Calculations on Sc$_2$SiSe [No. 123] with r2SCAN meta-GGA yield a bulk resistivity at room temperature of 19.2 micro-ohm cm.
In the lab, Zr2CS (P63/mmc) shows a resistivity of 176 μΩ cm (211 MAX phase, hexagonal, ceramic, 99.2% dense, 293.15 K, four-probe). Calculations on zirconium sulfocarbide MAX phase with DFT (PBEsol) yield a bulk resistivity at room temperature of 13.1 micro-ohm cm.
With DFT (PBEsol), we obtain for Mg$_2$TiRh$_4$In [No. 123] a bulk resistivity at room temperature of 7.0 micro-ohm cm.
Calculations on TaNb$_2$Mo$_3$Al$_2$ [No. 5] with r2SCAN meta-GGA (remark: doubtful) yield a bulk resistivity at room temperature of 116.7 micro-ohm cm.
With r2SCAN meta-GGA, we obtain for AgIr$_2$CuAl$_4$ [No. 99] a bulk resistivity at room temperature of 14.2 micro-ohm cm.
Calculations on B33 HfNi with r2SCAN meta-GGA (remark: doubtful) yield a bulk resistivity at room temperature of 26.5 micro-ohm cm.
With r2SCAN meta-GGA, we obtain for ScPd$_6$Sb [No. 123] a bulk resistivity at room temperature of 35.0 micro-ohm cm.
With r2SCAN meta-GGA, we obtain for Sc$_3$S$_4$ [No. 139] (-0.8% biaxial strain in the (100) plane) a bulk resistivity at room temperature of 24.4 micro-ohm cm.
Calculations on Hf$_3$TaN$_4$ [No. 25] with r2SCAN meta-GGA yield a bulk resistivity at room temperature of 24.8 micro-ohm cm.
With r2SCAN meta-GGA, we obtain for Zr2MgAl [Cmmm] (on the lattice of Zr2ZnAl) a bulk resistivity at room temperature of 30.7 micro-ohm cm.
Calculations on Ta$_2$WNb$_2$C$_5$ [No. 156] with DFT (PBEsol) yield a bulk resistivity at room temperature of 54.9 micro-ohm cm.
Calculations on D019 Ti$_3$In [No. 194] with DFT (PBEsol) yield a bulk resistivity at room temperature of 69.6 micro-ohm cm.
Calculations on NbW$_2$MoB$_4$ [No. 38] with r2SCAN meta-GGA yield a bulk resistivity at room temperature of 15.3 micro-ohm cm.
With DFT (PBEsol), we obtain for W$_2$Mo [No. 65] a bulk resistivity at room temperature of 5.8 micro-ohm cm.
With DFT (PBEsol), we obtain for Hf$_2$Rh$_6$C [No. 225] a bulk resistivity at room temperature of 18.7 micro-ohm cm.
With r2SCAN meta-GGA, we obtain for AlTiZnGa [Pmmm] a bulk resistivity at room temperature of 7.2 micro-ohm cm.
As measured, unstrained Ti (hexagonal, P63/mmc) has a resistivity of 41.7 μΩ cm. With DFT (PBEsol), we obtain for alpha-titanium [No. 194] (+1% biaxial strain in the (10-10) plane) a bulk resistivity at room temperature of 50.5 micro-ohm cm.
With DFT (PBEsol), we obtain for PdNiSi [P42/mmc] a bulk resistivity at room temperature of 6.6 micro-ohm cm.
With r2SCAN meta-GGA, we obtain for CuNiIn$_3$ [No. 156] a bulk resistivity at room temperature of 6.9 micro-ohm cm.
As measured, unstrained CoSi2 (Fm-3m) has a resistivity of 24 μΩ cm. Calculations on fluorite-type cobalt disilicide (+2% biaxial strain in the (111) plane, other dimensions held) with r2SCAN meta-GGA yield a bulk resistivity at room temperature of 10.5 micro-ohm cm.
Calculations on Li$_2$AgIn [No. 216] with r2SCAN meta-GGA yield a bulk resistivity at room temperature of 8.0 micro-ohm cm.
With DFT (PBEsol), we obtain for YNi$_4$In [No. 216] a bulk resistivity at room temperature of 26.9 micro-ohm cm.
With r2SCAN meta-GGA, we obtain for SrRhSn [No. 129] a bulk resistivity at room temperature of 36.2 micro-ohm cm.
When Nb2C (hcp, P63/mmc) is measured, the resistivity is 65 μΩ cm (298 K). With r2SCAN meta-GGA, we obtain for Nb$_2$C (niobium subcarbide) [No. 164] a bulk resistivity at room temperature of 23.1 micro-ohm cm.